Computed values

| crystal | symmetry | case | measured | functional | remark | result |
|---|---|---|---|---|---|---|
| orthorhombic Mg3TeS2 | Cmc21 | - | - | r²SCAN | doubtful | directional harmonic mean hole mass ⟨1/mh*⟩⁻¹ 3.301 m0 |
| ZrPtGa | P63/mmc | +1.5% uniaxial strain along [11-20], other dimensions held | - | r²SCAN | without LO-TO splitting | top zone-centre optical mode 250 cm⁻¹ |
| rhombohedral In3Al2AsSb4 | R3m | at 4.5 GPa | - | r²SCAN | - | V/N 29.2 Å³/atom |
| NbZr3C2N2 | Cmmm | - | - | HSE06 | - | E_f -1.36 eV/atom |
| hexagonal magnesium vanadium oxide Mg2V3O8 | P63mc | cell parameters taken from Mg2Mo3O8 | - | r²SCAN | doubtful: the cells may differ in a second way, such as a distortion that only some of them made, so their differences needn't come from the stated change | lowest Γ-point phonon frequency excluding acoustic modes (imaginary reported as negative) -859.6 cm⁻¹ |
| PbHg3Te4 | P-43m | - | - | PET-MAD-S 1.6 (machine-learned potential) | - | compression modulus 36 GPa |
| tetragonal sodium aluminum fluoride Na2AlF5 | P4/mmm | - | - | HSE06 | - | calculated energy band gap 8.10 eV |
| trigonal Ce2N2S | P-3m1 | - | - | PBEsol | - | E_f -1.77 eV/atom |
| rhombohedral magnesium zinc oxide MgZnO2 | R3m | +1.2% (10-10) biaxial strain | - | r²SCAN | - | elastic strain energy 2.068 meV/atom; average in-plane stress (σxx + σyy)/2 (tensile > 0) 2.414 GPa |
| tetragonal Y3Au2Ga intermetallic | P4/mmm | -0.75% uniaxial deformation along [100] | - | rMS-RPBEl | - | V/N 23.1 Å³/atom |
| 2H-silver aluminium oxide | - | -0.75% (11-20) biaxial strain | unstrained AgAlO2 (P63/mmc): volume 11.09 Å³/atom (diffraction) | GAM | - | V/N 11.6 Å³/atom |
| rhombohedral CaYSeS | R3m | - | - | PET-MAD-S 1.6 (machine-learned potential) | - | E_f -2.24 eV/atom |
| tetragonal cadmium zinc sulfide Cd4ZnS5 | I-4m2 | - | - | PBEsol | - | C13 57.10 GPa; C33 81.68 GPa; C44 28.44 GPa; Poisson's ratio νH in the Hill approximation 0.360; aggregate compressional wave velocity VP 4.365 km/s; isotropic aggregate VS 2.042 km/s |
| cubic CoPd7 intermetallic | Fm-3m | - | - | PBEsol | - | N(E) within ~0.2 eV of EF 1.606 states/eV per atom; near-EF spin polarization -48.50 %; largest on-site spin moment 2.194 μB |
| monoclinic In2AlGaAs2Sb2 | Pm | -3% (001) biaxial strain | - | r²SCAN | - | longest center-to-vertex distance in the In coordination polyhedron 2.771 Å; εzz (z normal to the (001) plane) 2.211 % |
| rhombohedral SrMgNH | R3m | - | - | HSE06 | - | calculated energy band gap 2.62 eV |
| trigonal titanium manganese telluride TiMnTe4 | P-3m1 | at 2 GPa | - | r2SCAN+rVV10 | - | lowest Γ-point phonon frequency excluding acoustic modes (imaginary reported as negative) 28.97 cm⁻¹ |
| SmNi2P2 | Fmmm | +3% biaxial strain in the (001) plane | - | PBEsol+SOC | - | N(E) within ~0.4 eV of EF 1.642 states/eV per atom; largest on-site spin moment 5.275 μB; largest orbital moment magnitude on any atom 1.746 μB |
| cubic ZrAu2Ga intermetallic | Fm-3m | - | - | PET-OMat-S (machine-learned potential) | without LO-TO splitting | top zone-centre optical mode 133 cm⁻¹ |
| hexagonal BaTlSe6I | P-6m2 | - | - | HSE06 | doubtful | N(E) within ~0.2 eV of EF 0.247 states/eV per atom |
| HfSeH2 | R-3m | - | - | optB88-vdW | without LO-TO splitting | top zone-centre optical mode 1327 cm⁻¹ |
| tetragonal cesium silver magnesium telluride CsAgMgTe2 | I-4m2 | [100] axis strained by +3%, remaining dimensions unchanged | - | PBEsol+D3(BJ)-ATM | - | lowest Γ-point phonon frequency excluding acoustic modes (imaginary reported as negative) 47.48 cm⁻¹; ⟨ε∞⟩ 6.544; n∞ (orientational average) 2.558 |
| monoclinic sodium calcium hafnium telluride Na2CaHfTe4 | P2/m | -2.4% biaxial strain in (001), no Poisson relaxation | - | HISS+SOC | - | calculated direct band gap 0.702 eV; elastic strain energy 9.806 meV/atom; average in-plane stress (σxx + σyy)/2 (tensile > 0) -2.247 GPa |
| orthorhombic NbW3 intermetallic | Immm | at 8 GPa | - | r²SCAN | - | lowest Γ-point phonon frequency excluding acoustic modes (imaginary reported as negative) 160.2 cm⁻¹ |
| cubic niobium antimonide Nb3Sb | Pm-3n | at 4 GPa | - | PBEsol+DMFT | - | maximum long-time d-shell magnetic moment in the paramagnetic phase 0.013 μB; largest unscreened (instantaneous) d-shell local moment 1.735 μB; quasiparticle mass enhancement 1.107 |
| wurtzite magnesium selenide | P63mc | -1.5% (10-10) biaxial strain | - | r2SCAN+rVV10 | - | V/N 25.6 Å³/atom |
| rhombohedral tantalum vanadium carbide TaV2C2 | R-3m | - | - | r²SCAN | - | D_calc 9.207 g cm⁻³; average nearest-neighbor distance ⟨dNN⟩ 2.061 Å; lattice parameter a 3.020 Å; c lattice constant 21.02 Å; ⟨dNN⟩ (Ta site, 6-fold coordination) 2.217 Å |
| triclinic Ag2AlAsS4 | P1 | - | - | r²SCAN | doubtful: it includes the strain energy of another functional's geometry | E_f -0.44 eV/atom |
| CoPdAgIn | Pmmm | +4.5% shear strain between [001] and [010] | - | r²SCAN | - | total magnetic moment per atom 0.44 Bohr magnetons per atom |
| infinite-layer CaFeO2 | P4/mmm | cell parameters taken from CaCuO2 | - | PBEsol | - | total magnetic moment per atom 0.73 Bohr magnetons per atom |
| monoclinic thallium lead iodide Tl2PbI4 | C2/m | - | - | HSE06 | - | V/N 45.1 Å³/atom |
| tetragonal zirconium nickel silicide ZrNi2Si2 | I4/mmm | -0.75% (110) biaxial strain | - | PET-OMat-S (machine-learned potential) | - | lowest Γ-point phonon frequency excluding acoustic modes (imaginary reported as negative) 159.0 cm⁻¹ |